First-principles data

Bi₁₇As₂ (R3m, no. 160) was studied in r2SCAN+rVV10, where its average volume per atom equals 33.9 Å^3/atom.

Li3Mg2CdBi3 (Imm2) was studied in r2SCAN+rVV10, where its average volume per atom equals 25.9 Å^3/atom.

Within SCAN, TiTaO₂ (R3̄m, no. 166) is found to have an average volume per atom of 11.7 Å^3/atom.

Within r2SCAN meta-GGA, AgMgF₅ (P1̄, no. 2) is found to have an average volume per atom of 13.3 Å^3/atom.

Within HSE06 hybrid DFT, beta-GaAlO₃ is found to have an average volume per atom of 9.8 Å^3/atom.

Within r2SCAN+rVV10, Sc₂Te₂Se (R3̄m, no. 166) is found to have an average volume per atom of 27.5 Å^3/atom.

Within optB86b-vdW, Cu₂F (R3̄m, no. 166) is found to have an average volume per atom of 10.9 Å^3/atom.

Ga₄V₂O₁₁ (P2₁/c, no. 14) was studied in r2SCAN meta-GGA, where its average volume per atom equals 12.8 Å^3/atom.

Within r2SCAN meta-GGA, Mg2IrAg (P4/mmm) is found to have an average volume per atom of 16.3 Å^3/atom.

Within r2SCAN meta-GGA, calcium silicon nitride (I4̄2d, no. 122) is found to have an average volume per atom of 12.0 Å^3/atom. When CaSiN2 (Pbca) is measured, the volume is 12.11 Å³/atom (150 K, diffraction).

Sn₄Sb₂Te (R3̄m, no. 166) was studied in r2SCAN meta-GGA, where its average volume per atom equals 30.4 Å^3/atom.

Within r2SCAN+rVV10, Os₂O₂Br₅ (Cmmm, no. 65) is found to have an average volume per atom of 23.9 Å^3/atom.

Within r2SCAN meta-GGA, RaMnO₃ (P6₃/mmc, no. 194) is found to have an average volume per atom of 14.4 Å^3/atom.

Li6Hf2Zr5TiNi8In6Pb2 (Cm) was studied in HSE06 hybrid DFT, where its average volume per atom equals 17.6 Å^3/atom.

ZrSnTe₃ (Pnma, no. 62) was studied in HSE06 hybrid DFT, where its average volume per atom equals 34.3 Å^3/atom.

Within r2SCAN meta-GGA, Ti4GeB4N (P-6m2) is found to have an average volume per atom of 10.2 Å^3/atom.

YAlSe₂Cl₂ (P2/c, no. 13) was studied in r2SCAN meta-GGA, where its average volume per atom equals 29.9 Å^3/atom.

Within r2SCAN meta-GGA, PbCu₃Ti₂O₇ (P6₃/mcm, no. 193) is found to have an average volume per atom of 12.1 Å^3/atom.

Within r2SCAN meta-GGA, HgTl₃ (Pm3̄m, no. 221) is found to have an average volume per atom of 28.8 Å^3/atom.

PrZn₂N₂ (P3̄m1, no. 164) was studied in DFT (PBEsol), where its average volume per atom equals 13.1 Å^3/atom.

pyrite-type CdS2 (Pa-3) was studied in r2SCAN+rVV10, where its average volume per atom equals 21.0 Å^3/atom.

WMoO4 (P21) was studied in HSE06 hybrid DFT, where its average volume per atom equals 10.9 Å^3/atom.

Within HSE06 hybrid DFT, Ti2PoO6 (Pbcn) is found to have an average volume per atom of 11.3 Å^3/atom.

Within r2SCAN meta-GGA, Zr3Zn2AlN (Fd-3m) is found to have an average volume per atom of 16.0 Å^3/atom.

Within r2SCAN+rVV10, Th₄As₅S₃ (P4mm, no. 99) is found to have an average volume per atom of 22.8 Å^3/atom.

Within r2SCAN meta-GGA, K₇Pd₆(Se₂)₃(BF₄)Se₆ (R3m, no. 160) is found to have an average volume per atom of 24.4 Å^3/atom.

CoRu₃ (P6̄m2, no. 187) was studied in r2SCAN meta-GGA, where its average volume per atom equals 12.9 Å^3/atom.

BYNO (Fm3̄m, no. 225) was studied in r2SCANh, where its average volume per atom equals 15.0 Å^3/atom. When it is measured, the volume is 14.99 Å³/atom (diffraction).

Within r2SCAN+rVV10, diindium pentatelluride(I) is found to have an average volume per atom of 35.1 Å^3/atom. When In2Te5 (C2/c) is measured, the volume is 35.19 Å³/atom (diffraction).

PaMnC2 (P4/nmm) was studied in DFT (PBEsol), where its average volume per atom equals 11.4 Å^3/atom.

Within r2SCAN+rVV10, Nd(OH)2F (P21/m) is found to have an average volume per atom of 10.5 Å^3/atom.

Within r2SCAN+rVV10, FeOCl-type titanium nitride bromide is found to have an average volume per atom of 18.2 Å^3/atom. Experimentally, TiNBr (Pmmn) has a volume of 18.26 Å³/atom (diffraction).